Simulation summary

PHF2 (space group P212121); vdW-DF-cx; calculated VBM–CBM gap 2.8 eV
InGaAlN3 (space group P3m1), -0.75% biaxial strain in the (0001) plane; HSE06@PBE; calculated VBM–CBM gap 1.8 eV
MgMn$_2$S$_4$ (space group Fd$\bar{3}$m); r2SCAN+rVV10; calculated VBM–CBM gap 0.0 eV
HfNb$_3$N$_4$ (space group Pmm2); GGA-PBEsol; calculated VBM–CBM gap 0.0 eV
Ca3SSe2 (space group P-6m2); HSE06@PBE; calculated VBM–CBM gap 3.0 eV
TaHfW$_2$N$_4$ (space group Pmm2), Pmm2 order with 22% unlike pairs; r²SCAN; calculated VBM–CBM gap 0.0 eV
δ-MoN (space group P6$_3$mc); rSCAN; calculated VBM–CBM gap 0.0 eV; vs measured: band gap = 0 eV (hexagonal, ordered, a metal, no gap)
ordered Hf$_{0.5}$Ti$_{0.5}$N (space group P4/mmm), +1% biaxial strain in the (100) plane; GGA-PBE; calculated VBM–CBM gap 0.0 eV
vacancy-ordered double perovskite Cs$_2$SnI$_6$; HSEsol; calculated VBM–CBM gap 0.7 eV
beta-Ge3N4 (space group P63/m); HSE; calculated VBM–CBM gap 3.5 eV
cubic SrTiO$_3$ (space group Pm$\bar{3}$m), -0.8% biaxial strain in the (001) plane; GW (G0W0@PBE); calculated VBM–CBM gap 3.2 eV; vs measured: unstrained SrTiO3 (Pm-3m): band gap = 3.2 eV (298 K)
LaYAl2O6 (space group R32), +1.6% biaxial strain in the (0001) plane; HSE06@PBE; calculated VBM–CBM gap 6.7 eV
GeSiO4 (space group Pmn21), +4.5% shear strain between [001] and [100]; HSE06@PBE; calculated VBM–CBM gap 4.9 eV
Ni$_2$CuZn$_3$ (space group P4/mmm); RPBE; calculated VBM–CBM gap 0.0 eV
clinopyroxene MgGeO$_3$, +4.5% uniaxial strain along [001]; r2SCAN+D3(BJ); calculated VBM–CBM gap 3.0 eV; vs measured: unstrained MgGeO3 (Pbca): optical gap = 5.68 eV (polycrystal, 295 K, diffuse reflectance)
ordered Ge$_{0.5}$Sn$_{0.5}$S$_{0.5}$Te$_{0.5}$ (space group P4/mmm); vdW-DF-C09; calculated VBM–CBM gap 0.0 eV
TiSSe (space group P6$_3$mc); GFN1-xTB (tight binding) (remark: doubtful: it relaxed to a cell whose proportions differ from the given one's by over 8%); calculated VBM–CBM gap 0.0 eV
Cr$_2$SbTe (space group P$\bar{6}$m2); DFT-LDA; calculated VBM–CBM gap 0.0 eV
zinc blende ZnS (space group F$\bar{4}$3m), -3.6% biaxial strain in the (001) plane, other dimensions held; GGA-PBEsol; calculated VBM–CBM gap 2.4 eV; vs measured: unstrained ZnS (sphalerite, F-43m): band gap = 3.6 eV
ScGe$_2$TaO$_6$ (space group P4/mmm); mBJ; calculated VBM–CBM gap 1.9 eV
ordered Hf$_{0.5}$Ti$_{0.5}$Mo$_{0.5}$W$_{0.5}$O$_4$ (space group Pm); GGA-PBEsol; calculated VBM–CBM gap 0.0 eV
TiO$_2$-II (space group Pbcn); DFT-LDA; calculated VBM–CBM gap 2.5 eV; vs measured: TiO2 (Pbcn): band gap = 3.18 eV (powder, nanostructure, valence-loss EELS and UV-VIS diffuse reflectance)
La$_4$Al$_3$FeO$_{12}$ (space group Im$\bar{3}$m), +2.4% biaxial strain in the (001) plane, other dimensions held; r²SCAN; calculated VBM–CBM gap 1.8 eV
Sr$_2$CoMnO$_5$ (space group P4/mmm), +2.4% uniaxial strain along [001], other dimensions held; GGA-PBE; calculated VBM–CBM gap 0.0 eV